{"formula": "tetragonal Sn2LaSb", "sg": "P4/mmm, No. 123", "xc": "rev-vdW-DF2", "remark": "doubtful", "mean magnitude of the group velocity on the Fermi surface [10⁵ m/s]": 6.353}
{"formula": "LaYCu4", "sg": "F-43m", "xc": "DFT-HSE06", "remark": "doubtful: it includes the strain energy of another functional's geometry", "ΔH_f [eV atom⁻¹]": -0.04}
{"formula": "orthorhombic Zn4ScEu", "sg": "Pmmm, No. 47", "xc": "SOGGA11", "atomic volume [A^3/atom]": 21.3}
{"formula": "PdSe2", "sg": "P21/c", "xc": "DFT-PBEsol", "remark": "doubtful: the cell's symmetry or starting geometry may have kept it from a lower structure", "lowest q = 0 optical phonon frequency ν_opt (minus sign if imaginary) [cm⁻¹]": 48.55}
{"formula": "tetragonal In4C2SSe", "sg": "I-4, No. 82", "xc": "DFT-HSE06", "calculated lowest direct band-gap energy E_dir [eV]": 1.309, "hole eff. mass (directional harmonic avg.) [m_0]": 0.223}
{"formula": "orthorhombic AuAg3La2Si4", "sg": "C222, No. 21", "case": "at 3 GPa", "xc": "DFT-PBEsol", "atomic volume [A^3/atom]": 18.6}
{"formula": "Cs2AuPbF6", "sg": "Fm-3m", "xc": "DFT-PBEsol", "bulk modulus B [GPa]": 56}
{"formula": "tetragonal AuNi", "sg": "P4/nmm, No. 129", "case": "at 4 GPa", "xc": "WC", "electronic density of states near the Fermi level (within about 0.2 eV) [states/eV per atom]": 1.040, "mean magnitude of the group velocity on the Fermi surface [10⁵ m/s]": 2.386, "spin polarisation of the electronic states near the Fermi level [%]": -61.22, "maximum site-projected spin moment [μB]": 0.505}
{"formula": "tetragonal HfSiO4 (hafnium orthosilicate)", "sg": "I41/amd, No. 141", "xc": "DSH", "calculated bandgap energy [eV]": 8.64, "lab value": "HfSiO4 (amorphous): band gap = 6.0 eV"}
{"formula": "trigonal WNb2Zr3N6", "sg": "P3m1, No. 156", "xc": "DFT-PBEsol", "atomic volume [A^3/atom]": 11.0}
{"formula": "In6S2Se2Te5", "sg": "C2/m", "xc": "r2SCAN+D3(BJ)", "mean interatomic distance between indium and its 6 nearest neighbouring atoms [angstrom]": 2.903}
{"formula": "Ir2Ni", "sg": "Immm", "xc": "DFT-PBEsol", "remark": "without LO-TO splitting", "highest-frequency Γ mode without LO–TO splitting [cm⁻¹]": 223}
{"formula": "lithium niobite (LiNbO2)", "case": "+2% biaxial strain in the (10-10) plane", "xc": "r2SCAN+D3(BJ)-ATM", "atomic volume [A^3/atom]": 9.7, "lab value": "unstrained LiNbO2 (P63/mmc): volume = 9.66 Å³/atom (diffraction)"}
{"formula": "tetragonal NiCo5", "sg": "P4/mmm, No. 123", "xc": "DFT-HSE06", "remark": "doubtful: the run may have ended in a false, metastable or unconverged electronic or spin state", "stiffness matrix element C44 [GPa]": 121.3, "maximum site-projected spin moment [μB]": 2.064}
{"formula": "hexagonal Ag5Sr", "sg": "P6/mmm, No. 191", "case": "-3% biaxial strain in the (11-20) plane", "xc": "optB88-vdW", "electronic density of states near the Fermi level (within about 0.2 eV) [states/eV per atom]": 0.402, "strain energy E_s [meV per atom]": 12.14, "mean in-plane normal stress in the tension-positive convention [GPa]": -3.108}
{"formula": "hexagonal RuGeSi", "sg": "P-62m, No. 189", "xc": "DFT-r2SCAN", "atomic volume [A^3/atom]": 14.6}